First-principles data

[DFT (r2SCAN)] rhombohedral PbSi7 (space group No. 160) (remark: without LO-TO splitting): maximum zone-center phonon frequency (no LO-TO splitting) = 491 cm^-1
[DFT-PBE] orthorhombic perovskite barium metatitanate, +4.5% axial strain along [100] at fixed cross-section (remark: without LO-TO splitting): maximum zone-center phonon frequency (no LO-TO splitting) = 542 cm^-1; vs expt.: unstrained BaTiO3 (Amm2): highest zone-centre phonon = 532 cm⁻¹ (Raman scattering)